DFT results

When wurtzite ZnO (No. 186) (+1.6% biaxial strain parallel to (10-10)) is calculated with AM05, the volume is 12.0 Å³ per atom. In experiments on unstrained ZnO (P63mc), the volume is 11.80 Å³/atom (diffraction).
We ran MACE-MPA-0 (machine-learned potential) on o-HfO₂ (No. 29) and found that its volume is 11.2 Å³ per atom. Measurements on HfO2 (P21/c) find a volume of 11.53 Å³/atom (diffraction).
We ran DFT (PBEsol) on ReIr3 (P63/mmc) and found that its volume is 14.1 Å³ per atom.
When SrMgPtGe2 (I-4m2) (+2.25% biaxial strain in the (001) plane) is calculated with DFT (PBEsol), the volume is 20.6 Å³ per atom.
We ran PET-OMat-S (machine-learned potential) on MgAg₂Al₂ (No. 12) and found that its volume is 17.9 Å³ per atom.
When Sc₄PSe₃ (No. 221) (-1% biaxial strain parallel to (111)) is calculated with r2SCAN meta-GGA, the volume is 19.7 Å³ per atom.
We ran HSE06 hybrid DFT on Sr₂K₂NiO₂S₂ (No. 139) and found that its volume is 20.0 Å³ per atom.
When Cu₂ZnSnSe₃S (No. 8) is calculated with HSE06 hybrid DFT, the volume is 22.6 Å³ per atom.
We ran HISS on SrPdMnGe₂ (No. 22) (remark: doubtful) and found that its volume is 20.3 Å³ per atom.
We ran PET-OMat-S+D3(BJ) (machine-learned potential) on Al3BN2P2 (P-4m2) and found that its volume is 12.7 Å³ per atom.
We ran HSE06 hybrid DFT on MgLa₂ZrO₆ (No. 148) and found that its volume is 13.1 Å³ per atom.
When Zr₂CO (No. 166) (external pressure of 4 GPa) is calculated with r2SCAN meta-GGA, the volume is 12.4 Å³ per atom.